Simulation summary

When Ca₂ReRh₃ (space group #166) is calculated with SevenNet-0 (machine-learned potential), the heat of formation is -0.29 eV per atom.
We ran PET-OMat-S (machine-learned potential) on BiLaNi (space group #194) (remark: without LO-TO splitting) and found that its maximum zone-center phonon frequency (no LO-TO splitting) is 180 cm⁻¹.
We ran rVV10 on TaSn2S6 (space group C2/m) (remark: without LO-TO splitting) and found that its maximum zone-center phonon frequency (no LO-TO splitting) is 327 cm⁻¹.
We ran optB86b-vdW on AlNb₆Sn (space group #200) (remark: doubtful: it includes the strain energy of another functional's geometry) and found that its heat of formation is -0.18 eV per atom.
When H₈SnSr₂ (space group #12) is calculated with DFT (r2SCAN), the density is 3.109 g/cc, the average nearest-neighbour interatomic distance is 2.055 Å, the a-axis lattice constant is 9.865 Å, the lattice parameter b is 7.499 Å, the lattice parameter c is 4.621 Å and the lattice parameter β (conventional cell) is 109.3 deg.
We ran PET-OMat-S (machine-learned potential) on Al₃Co₂Nb₃ (space group #189) and found that its stiffness matrix element C44 is 38.02 GPa, its Poisson's ratio (Hill) is 0.376, its polycrystalline longitudinal sound velocity is 5.749 km s⁻¹, its v_t (polycrystal) is 2.562 km s⁻¹ and its elastic Debye temperature θ_D is 344.8 K.
When AgAu₃In (space group #15) is calculated with DFT (r2SCAN) (remark: without LO-TO splitting), the maximum zone-center phonon frequency (no LO-TO splitting) is 152 cm⁻¹.
As measured, B6Y (Pm-3m) has a Debye temperature of 706 K (CaB6-type cubic, single crystal, calorimetric, low-temperature specific heat). When B₆Y (space group #221) is calculated with SevenNet-l3i5 (machine-learned potential), the polycrystalline longitudinal sound velocity is 8.037 km s⁻¹, the v_t (polycrystal) is 3.613 km s⁻¹ and the elastic Debye temperature θ_D is 565.8 K.
When CoFe₃MnPd (space group #156) (pressurized to 10 GPa) is calculated with hybrid DFT (HSE06), the electronic DOS in a window of about ±0.2 eV centered on the Fermi energy is 0.452 states/eV per atom, the spin polarization near the Fermi level is -50.71 % and the highest spin magnetic moment among all atomic sites is 3.951 μ_B.
We ran DFT (r2SCAN) on HgO₆Ta₂ (space group #136) and found that its volume is 12.8 Å3/atom.
When As₂B₂In₃Sb₃ (space group #160) is calculated with DFT (r2SCAN), the volume is 26.3 Å3/atom.
When C4H20B4Cl2N2O6 (space group P-1) (+2.4% uniaxial strain along [010]) is calculated with PBEsol+D3(BJ), the calculated min. direct gap is 3.798 eV.
We ran DFT-PBEsol on FeLuNS (space group #123) (remark: not the ground state) and found that its heat of formation is -0.83 eV per atom.
We ran PBEsol+DMFT on FePd₄V (space group #65) (in the NbFePd₄ lattice) and found that its largest lasting magnetic moment of any d shell in the paramagnetic regime is 2.418 μ_B and its largest instantaneous d-electron local moment is 2.691 μ_B.
We ran DFT-PBEsol on MoPb₂Ti₃ (space group #65) and found that its elastic Debye temperature θ_D is 290.4 K.
When Cu₃IrY₂ (space group #166) is calculated with DFT-PBEsol, the electronic DOS in a window of about ±0.2 eV centered on the Fermi energy is 0.596 states/eV per atom.
We ran DFT (r2SCAN) on As₂Pd₄Sb₂Zr₃ (space group #121) (in the Zr₃Ni₄Sb₂As₂ lattice) and found that its electronic DOS in a window of about ±0.4 eV centered on the Fermi energy is 0.328 states/eV per atom.
We ran DFT (LDA) on a freestanding sheet of As₅P (+1.5% equibiaxial in-plane strain) (remark: doubtful) and found that its CBM depth below vacuum is 4.11 eV.
We ran TM on AuAlO2 (space group Pna21) and found that its average electron effective mass is 1.02 m_e.
When CHfN₃Zr₃ (space group #123) is calculated with rVV10, the heat of formation is -1.60 eV per atom.
We ran mBEEF on NbMoSi2C4 (space group P3m1) (P3m1 order with 30% unlike pairs) (remark: doubtful: it includes the strain energy of another functional's geometry) and found that its heat of formation is 0.15 eV per atom.
In the lab, V3Al (phase not stated) shows a band gap of 0 eV (a metal, no gap). We ran HSEsol on V3Al (space group P63/mmc) and found that its calculated band-gap energy is 0.00 eV.
We ran DFT (LDA) on C26H10F2N4S2 (space group P-1) (at 2 GPa) and found that its average electron effective mass is 1.02 m_e.
When MgSc₂Se₄ (space group #82) is calculated with PET-OMat-S+D3(BJ) (machine-learned potential), the heat of formation is -1.32 eV per atom.
When AlIn₅P₅Sb (space group #156) is calculated with vdW-DF2, the volume is 29.0 Å3/atom.
We ran TASK on CrF₄Sr (space group #140) (FM ordering) and found that its net magnetization is 0.67 μB per atom.
When Ca₂O₃Zn (space group #164) is calculated with DFT (r2SCAN), the volume is 12.4 Å3/atom.
We ran DFT-PBEsol on PtTl2F6 (space group P-3m1) and found that its volume is 16.1 Å3/atom.
When C₂F₂O₄Xe (space group #12) is calculated with DD-RSH-CAM, the calculated min. direct gap is 8.200 eV.
We ran MS2 on Hf4SnS6Se4 (space group P3m1) (at 0.5 GPa) and found that its calculated min. direct gap is 1.506 eV.
We ran DFT-PBEsol on GeMo₃Nb₃Sn (space group #146) and found that its bulk modulus B is 215 GPa.
When LaMgPS (space group R-3m) is calculated with DFT-PBEsol, the stiffness matrix element C13 is 45.67 GPa, the stiffness matrix element C33 is 88.16 GPa, the stiffness matrix element C44 is 42.76 GPa, the Poisson's ratio (Hill) is 0.305, the polycrystalline longitudinal sound velocity is 5.107 km s⁻¹ and the v_t (polycrystal) is 2.702 km s⁻¹.